Calculations on Ba2Cu2BiAs (space group P-6m2, hexagonal) (ordering with P-6m2 symmetry, 50% of pairs unlike) with DFT-PBEsol yield a volume per atom of 27.1 Å³/atom. With sX-LDA, we obtain for PdFeCl4 (space group I-4, tetragonal) (moments aligned ↑↑↓↓) a calculated energy band gap of 0.00 eV. Calculations on a 2D form of MoReS4 with DFT (r2SCAN) yield a unit-cell parameter a of 3.162 Å, a unit-cell parameter b of 5.568 Å, a mean nearest-neighbour (NN) spacing of 2.386 Å, a height difference Δz between the highest and lowest atoms of 3.205 Å, a minimum first-shell distance around S of 2.370 Å and a longest S–X distance (X = first-shell neighbor) of 2.457 Å. With hybrid DFT (HSE06), we obtain for In2AlGaS4 (space group P1, triclinic) (using the In2AlGaSe4 cell parameters) a calculated energy band gap of 1.41 eV. Calculations on Fe5Al3 (space group Cmmm, orthorhombic) ([001] axis strained uniaxially by +0.75%) with WC yield a density of states N(E) averaged over approximately EF ± 0.2 eV of 0.937 states/eV per atom, a spin polarisation in the vicinity of the Fermi level of -34.63 % and a maximum spin magnetic moment on a single atom of 1.984 μB. With HSE06+BSE, we obtain for AlAsSiS (space group P3m1, trigonal) ((0001) plane strained biaxially by +0.5%) an optical reflectivity at a wavelength of 589 nm of 26.84 % and an index of refraction at 589 nm of 3.150. Calculations on Mg2LaSmCu4 (space group P-6m2, hexagonal) ([0001] axis strained uniaxially by -0.5%) with optB88-vdW+U yield a magnetization M of 0.76 μB per atom. Calculations on Bi3S3O2 (space group I4/mmm, tetragonal) (under 3 GPa pressure) with evGW@r2SCAN yield a calculated energy band gap of 0.69 eV. With rVV10, we obtain for CH3Cl (space group P21/c) (remark: doubtful) a volume per atom of 12.1 Å³/atom. Calculations on V4Mo3Ir2 (space group P-3m1, trigonal) (under 8 GPa pressure) with MS1 yield a density of states N(E) averaged over approximately EF ± 0.2 eV of 0.834 states/eV per atom. Calculations on Ag2CuSiSe4 (space group I-42m, tetragonal) with SevenNet-0 (machine-learned potential) yield a c44 of 15.25 GPa, a Voigt-Reuss-Hill Poisson ratio ν_VRH of 0.401, a longitudinal wave velocity of the polycrystalline aggregate of 3.510 km s⁻¹, a transverse sound velocity vt of the polycrystalline aggregate of 1.428 km s⁻¹ and a ΘD (elastic) of 166.1 K. With DFT (LDA), we obtain for CaZrPb2O6 (space group F-43m, cubic) a volume per atom of 14.2 Å³/atom. Calculations on CdLa2MnO6 (space group R-3, rhombohedral) with DFT (r2SCAN) yield a maximum spin magnetic moment on a single atom of 2.647 μB. Calculations on NbRh2 (space group I4/mmm, tetragonal) with DFT-PBEsol yield a ΘD (elastic) of 390.9 K. With RPA@r2SCAN, we obtain for Ir5Pt (space group P4/mmm, tetragonal) an E_form of 0.00 eV atom⁻¹. Calculations on Ga4Sb3As7 (space group R3, rhombohedral) (using the Ga4Al3As7 cell parameters) with MS0 yield a density of states N(E) averaged over approximately EF ± 0.4 eV of 0.358 states/eV per atom. Calculations on NpNi2Ge2 (space group I4/mmm) with DFT-PBEsol (remark: not the ground state; doubtful) yield a density of states N(E) averaged over approximately EF ± 0.2 eV of 2.113 states/eV per atom and a maximum spin magnetic moment on a single atom of 3.407 μB. Calculations on NbZn2Sn (space group P4/mmm, tetragonal) with PET-MAD-S 1.6 (machine-learned potential) yield a c44 of 63.43 GPa and a Voigt-Reuss-Hill Poisson ratio ν_VRH of 0.305. With GFN1-xTB (tight binding), we obtain for NbMoS4 (space group R3m, rhombohedral) (shear strain of +3% between the [11-20] and [1-100] directions) a density of states N(E) averaged over approximately EF ± 0.2 eV of 0.736 states/eV per atom. Calculations on Rh4BiP3S4 (space group P1, triclinic) (ordering with P1 symmetry, 42% of pairs unlike) with hybrid DFT (HSE06) yield an E_form of -0.78 eV atom⁻¹. With r2SCAN+D3(BJ), we obtain for W2ReSSe5 (space group Cm, monoclinic) a unit-cell parameter a of 5.678 Å, a unit-cell parameter b of 9.767 Å, a c lattice constant of 6.723 Å, a mass density of 9.072 g/cm^3, a mean nearest-neighbour (NN) spacing of 2.461 Å and a conventional unit cell angle β of 105.6 °. With DFT (r2SCAN), we obtain for Sc9In3N2 (space group P-3m1, trigonal) a unit-cell parameter a of 6.337 Å, a c lattice constant of 7.779 Å, a mass density of 4.769 g/cm^3 and a mean nearest-neighbour (NN) spacing of 2.412 Å. When unstrained GaS (P63/mmc) is measured, the smallest direct gap is 3.05 eV. With rev-vdW-DF2, we obtain for 2H-gallium monosulfide (shear strain of +2.25% between the [11-20] and [1-100] directions) a calculated lowest direct band-gap energy E_dir of 1.439 eV. With HSE06+D3, we obtain for WMo2S2Se4 (space group Cm, monoclinic) ((001) plane strained biaxially by -1.2%) a calculated lowest direct band-gap energy E_dir of 1.973 eV, an elastic strain energy of 2.425 meV atom⁻¹ and an average in-plane normal stress (+ tensile, − compressive) of -1.591 GPa.